With PET-MAD-S 1.6 (machine-learned potential), we obtain for fluorite-type BaCl2 a V/N of 32.9 A^3/atom. Experimentally, it has a volume of 32.95 Å³/atom (diffraction). Calculations on NaCl-type TiB with DFT-LDA yield a V/N of 11.1 A^3/atom. Experiment gives TiB (Pnma) a volume of 10.67 Å³/atom (diffraction). With DFT (PBE), we obtain for RuAl [P3m1, #156] a V/N of 14.5 A^3/atom. Experiment gives RuAl (Pm-3m) a volume of 13.39 Å³/atom (diffraction). Calculations on KF [Fm-3m] (at 15 GPa) with rSCAN yield a V/N of 14.8 A^3/atom. Measurements on KF (Fm-3m) at ambient pressure find a volume of 19.11 Å³/atom (diffraction). With PBE+D3(BJ), we obtain for antifluorite Li2Se (+2% equibiaxial strain in (111)) a V/N of 17.3 A^3/atom. Experiment gives unstrained Li2Se (Fm-3m) a volume of 18.05 Å³/atom (diffraction). With DFT-LDA, we obtain for L12 ScAl3 (-4.5% equibiaxial strain in (110)) a V/N of 15.4 A^3/atom. Calculations on NaTaN2 [R-3m] with r2SCAN meta-GGA yield a V/N of 11.9 A^3/atom. With PET-OMat-S (machine-learned potential), we obtain for cubic AlSb a V/N of 30.2 A^3/atom. When it is measured, the volume is 28.86 Å³/atom (diffraction). Calculations on NbRuRhGa [P4mm] with DFT (PBE) yield a V/N of 15.0 A^3/atom. Calculations on cubic ScN (+0.8% strain applied along the [110] axis) with DFT-LDA yield a V/N of 10.9 A^3/atom. In the lab, unstrained ScN (Fm-3m) shows a volume of 10.94 Å³/atom (diffraction). With DFT (PBEsol), we obtain for GaBAsSb [R3m] (+1.6% biaxial strain in the (0001) plane) a V/N of 20.8 A^3/atom. Calculations on Ta [Im-3m, #229] (at 4 gigapascals) with EAM (force field) yield a V/N of 17.7 A^3/atom. In the lab, Ta (Im-3m) at ambient pressure shows a volume of 18.01 Å³/atom (diffraction). Calculations on rock-salt LiF with WC yield a V/N of 8.3 A^3/atom. Measurements on LiF (Fm-3m) find a volume of 8.17 Å³/atom (diffraction). Calculations on gamma-KNO3 (at 16 gigapascals) with PET-MAD-S 1.6+D3(BJ) (machine-learned potential) yield a V/N of 10.5 A^3/atom. In experiments on KNO3 (R3m) at ambient pressure, the volume is 15.04 Å³/atom (123 K, diffraction). With PBE+D3(BJ), we obtain for diamond cubic Sn a V/N of 35.5 A^3/atom. Experiment gives it a volume of 34.19 Å³/atom (diffraction). Calculations on rock-salt TaC (at 8 gigapascals) with DFT-LDA yield a V/N of 10.5 A^3/atom. As measured, TaC (Fm-3m) at ambient pressure has a volume of 11.04 Å³/atom (diffraction). Calculations on CdSnSe2 [P-4m2] with PET-MAD-S 1.6 (machine-learned potential) yield a V/N of 33.4 A^3/atom. Calculations on Y3PbS4 [Pm-3m, #221] with DFT-LDA yield a V/N of 21.1 A^3/atom. With DFT-LDA, we obtain for rhombohedral Al4C3 (+1.6% strain applied along the [0001] axis) a V/N of 11.4 A^3/atom. Measurements on unstrained Al4C3 (R-3m) find a volume of 11.42 Å³/atom (diffraction). Calculations on A15 V3Si [Pm-3n, #223] (at 6 gigapascals) with DFT (PBEsol) yield a V/N of 12.2 A^3/atom. In the lab, V3Si (Pm-3n) at ambient pressure shows a volume of 13.03 Å³/atom (diffraction). With DFT (PBEsol), we obtain for antifluorite Mg2Sn [Fm-3m, #225] (at 2 gigapascals) a V/N of 24.5 A^3/atom. In experiments on Mg2Sn (Fm-3m) at ambient pressure, the volume is 25.73 Å³/atom (diffraction). Calculations on BaSe3 [P-421m, #113] with PET-OMAD-S (machine-learned potential) yield a V/N of 27.1 A^3/atom. In the lab, it shows a volume of 28.15 Å³/atom (diffraction). Calculations on B2 IrAl [Pm-3m, #221] (at 2.5 gigapascals) with DFT (PBE) yield a V/N of 13.6 A^3/atom. With optB88-vdW, we obtain for cubic perovskite CsCaF3 [Pm-3m, #221] a V/N of 18.8 A^3/atom. With r2SCAN meta-GGA, we obtain for ordered GaP0.5Sb0.5 [R-3m, #166] a V/N of 20.1 A^3/atom. Calculations on SbPS4 [I-4] with PET-MAD-S 1.6 (machine-learned potential) yield a V/N of 25.3 A^3/atom. Experimentally, SbPS4 (P-1) has a volume of 25.58 Å³/atom (293 K, diffraction). With PET-OMAD-S (machine-learned potential), we obtain for CSi3 [P-4m2, #115] a V/N of 14.6 A^3/atom. With DFT (PBEsol), we obtain for CaSi2 [I4/mmm, #139] a V/N of 22.2 A^3/atom. As measured, CaSi2 (P-3m1) has a volume of 22.25 Å³/atom (diffraction). Calculations on ordered Mg0.5Hg0.5S [P-4m2, #115] (-3% strain applied along the [001] axis) with PBE+D3(BJ) yield a V/N of 24.2 A^3/atom. Calculations on NbSiC2 [P-4m2, #115] with DFT (PBEsol) yield a V/N of 12.2 A^3/atom. With DFT (PBEsol), we obtain for L12 ScPt3 [Pm-3m] (+4.5% uniaxial strain along [001]) a V/N of 15.7 A^3/atom. In experiments on unstrained ScPt3 (Pm-3m), the volume is 15.50 Å³/atom (diffraction). With PET-OMAD-S (machine-learned potential), we obtain for CaMg2As2 [P-3m1, #164] a V/N of 22.9 A^3/atom. In experiments on it, the volume is 23.26 Å³/atom (diffraction).